DFT results

Calculations on La2NiO4 (space group Cmce) with r2SCAN yield a net magnetic moment of 0.00 μB per atom.
With PBE, we obtain for layered perovskite Sr2RuO4 (+2% uniaxial strain along [100], other dimensions held) a net magnetic moment of 0.08 μB per atom.
With PBE, we obtain for SrMnSi2 (space group I4/mmm) (at 2 GPa) a net magnetic moment of 0.51 μB per atom.
With WC, we obtain for Fe2CoPd (space group Pmmm) a net magnetic moment of 1.83 μB per atom.
With PBEsol, we obtain for Mn2Ni4ZnGe (space group C2/m) (+1.2% uniaxial strain along [001]) a net magnetic moment of 1.00 μB per atom.
With PBE, we obtain for Hf9MoMn3P (space group P63/mmc) a net magnetic moment of 0.00 μB per atom.
With r2SCAN, we obtain for NaLiCoF4 (space group P4122) a net magnetic moment of 0.00 μB per atom.
Calculations on AgCoCuBi (space group P3m1) with WC yield a net magnetic moment of 0.22 μB per atom.
With PBEsol, we obtain for Fe3Ni2 (space group P4/mmm) a net magnetic moment of 1.69 μB per atom. In experiments on Fe0.6Ni0.4 (alloy, Fm-3m), the saturation moment per atom is 1.78 μB (magnetisation).
With r2SCAN, we obtain for Co3Fe2Ni (space group Pmm2) a net magnetic moment of 1.92 μB per atom.
With PBE+U, we obtain for K2CoO2 (space group P21/c) a net magnetic moment of 0.00 μB per atom.
Calculations on W6Co4Ni2C (space group Fd-3m) with PBE yield a net magnetic moment of 0.00 μB per atom.
Calculations on Eu3FeO (space group Pm-3m) with PW91 yield a net magnetic moment of 4.41 μB per atom.
Calculations on FeSe (space group Cmme) (at 4 GPa) with LDA yield a net magnetic moment of 0.00 μB per atom.
Calculations on Hg5MnSe2Te4 (space group Cm) with LDA yield a net magnetic moment of 0.41 μB per atom.
Calculations on Mn3Pd9B5 (space group P-62m) with PBE yield a net magnetic moment of 0.24 μB per atom.
Calculations on Sr2RuSnO6 (space group I4/m) (+2.4% uniaxial strain along [100]) with PBE (remark: not the ground state) yield a net magnetic moment of 0.20 μB per atom.
Calculations on CsCrP2Se7 (space group C2) (+1% uniaxial strain along [100]) with PBEsol+U yield a net magnetic moment of 0.27 μB per atom.
With PBEsol, we obtain for VSiCSn (space group P3m1) a net magnetic moment of 0.78 μB per atom.
With r2SCAN, we obtain for Na3Ag3NiO4 (space group P63mc) a net magnetic moment of 0.00 μB per atom.
Calculations on stannite Cu2FeSnS4 with PBE yield a net magnetic moment of 0.49 μB per atom.
Calculations on K4Fe2O5 (space group P21/c) with PBE+U yield a net magnetic moment of 0.00 μB per atom.
Calculations on full-Heusler Ni2MnSn (+1.6% biaxial strain in the (111) plane, other dimensions held) with BLYP yield a net magnetic moment of 1.00 μB per atom. Experiment gives unstrained Ni2MnSn (L2_1 Heusler, Fm-3m) a saturation moment per atom of 1.05 μB.
With r2SCAN+rVV10, we obtain for Ni3Zn (space group Pm-3m) (on the lattice of Ni3Si) a net magnetic moment of 0.34 μB per atom.
Calculations on MnFe2Ni3 (space group P2/m) (-0.75% biaxial strain in the (001) plane) with PBEsol yield a net magnetic moment of 1.43 μB per atom.
With WC, we obtain for NiMn2Se4 (space group Fd-3m) (remark: doubtful) a net magnetic moment of 0.86 μB per atom.
With PBEsol, we obtain for ZrTiV2O8 (space group C222) (-1.5% uniaxial strain along [100], other dimensions held) a net magnetic moment of 0.16 μB per atom.
Calculations on Ni3Fe (space group Pmmn) (+1% biaxial strain in the (001) plane) with WC yield a net magnetic moment of 1.18 μB per atom. Measurements on unstrained Ni3Fe (Cu3Au type, Pm-3m) find a saturation moment per atom of 1.2 μB (0 K, ordered state).
Calculations on KVSb4 (space group Pnma) with PBE yield a net magnetic moment of 0.00 μB per atom.
Calculations on Bi2Mn2O3Se2 (space group I4/mmm) with PBE (remark: not the ground state) yield a net magnetic moment of 1.00 μB per atom.
Calculations on NiMn2Te4 (space group Fd-3m) with PBE (remark: doubtful) yield a net magnetic moment of 0.87 μB per atom.
Calculations on Ba2MnO3F (space group P4/nmm) with PBE+U yield a net magnetic moment of 0.57 μB per atom.